Computed values

According to r²SCAN+rVV10, triclinic NiZnLa2S6 in P-1, #2 has a volume per atom of 20.3 Å³ per atom.
At the r²SCAN+rVV10 level, monoclinic BiNbO5 in P21/c, #14 shows a volume per atom of 13.0 Å³ per atom.
At the r²SCAN+rVV10 level, monoclinic Ge5Te3 in C2/m, #12 shows a volume per atom of 29.2 Å³ per atom.
At the r²SCAN+U level, monoclinic FeCuBaO3 in P2/c, #13 shows a volume per atom of 15.1 Å³ per atom.
At the r²SCAN+U level, triclinic HfFe2O5 in P-1, #2 shows a volume per atom of 12.1 Å³ per atom.
At the r²SCAN+rVV10 level, triclinic Ga2Ag3P3 in P1, #1 shows a volume per atom of 19.0 Å³ per atom.
According to r²SCAN+rVV10, tetragonal Nb2Os2Mg3K7O12F9 in P4/nmm, #129 has a volume per atom of 12.3 Å³ per atom.
According to r2SCAN, C14 Laves phase TiFe2 in P63/mmc has a volume per atom of 13.3 Å³ per atom. Experimentally, it has a volume of 13.00 Å³/atom (diffraction).
According to r2SCAN, monoclinic CdScCeH7 in C2/m, #12 has a volume per atom of 9.9 Å³ per atom.
At the r2SCAN level, cubic BeNaSb in P213, #198 shows a volume per atom of 23.9 Å³ per atom. As measured, BeNaSb (P63/mmc) has a volume of 23.10 Å³/atom (diffraction).
According to r2SCAN, monoclinic B5C2 in C2, #5 has a volume per atom of 6.8 Å³ per atom.
At the r2SCAN level, Zr2N in C2/c (no spin) shows a volume per atom of 16.2 Å³ per atom.